Br replacing Cl in tetragonal Cs2SnCl2At2 (space group I4/mmm, tetragonal) (1 out of 10) was studied in HSE06, where its theoretical width of the largest electronic gap close to E_F equals 2.087 eV and its theoretical HOMO-LUMO energy gap ΔE_HL equals 2.087 eV.
Cl replacing S (site 4 of 6) in monoclinic ScSb3S6 (space group P21/m, monoclinic) (1 out of 24) was studied in MACE-MPA-0+D3(BJ) (machine-learned potential), where its energy of substitution equals -0.51 eV.
A neutral La vacancy in Ca4La (space group R-3m) (35-atom cell) was studied in PBEsol, where its N(E) within ~0.4 eV of E_F equals 1.317 states/eV per atom.
The (001) facet of orthorhombic TlFeBr3 (space group Pnma, orthorhombic) (15.1 Å thick film) was studied in r2SCAN, where its E_surf equals 0.13 J m-2.
A (101) surface slab of RhAuIn4 (approximately 7 Å thick, {111} in cubic notation, with gallium replacing the outermost indium) was studied in r2SCAN, where its theoretical band-gap energy equals 0.00 eV.
As measured, AgAlO2 (Pna21) has an optical gap of 2.8 eV (give or take 0.1, at an unstated temperature, by diffuse reflectance, on a powder). Within HSE06, Sb replacing Al in orthorhombic AgAlO2 (1 out of 8) is found to have a theoretical width of the largest electronic gap close to E_F of 2.370 eV and a theoretical HOMO-LUMO energy gap ΔE_HL of 2.370 eV.
Ni substituting for Nb in Nb2O5 (space group P-1) (1 in 8) was studied in r2SCAN, where its a equals 3.848 Å, its unit cell dimension b equals 3.958 Å, its c lattice constant equals 6.631 Å, its mean distance between the dopant and its 6 nearest neighbours equals 1.896 Å and its atomic volume change ΔΩ/Ω_0 equals -1.686 %.
cubic MgIrCoAl (space group F-43m, cubic) was studied in PET-OMat-S (machine-learned potential), where its longitudinal acoustic velocity (polycrystalline average) equals 5.366 km s⁻¹, its transverse acoustic velocity v_T in polycrystalline form equals 3.022 km s⁻¹ and its Debye temperature from elastic wave velocities equals 420.4 K.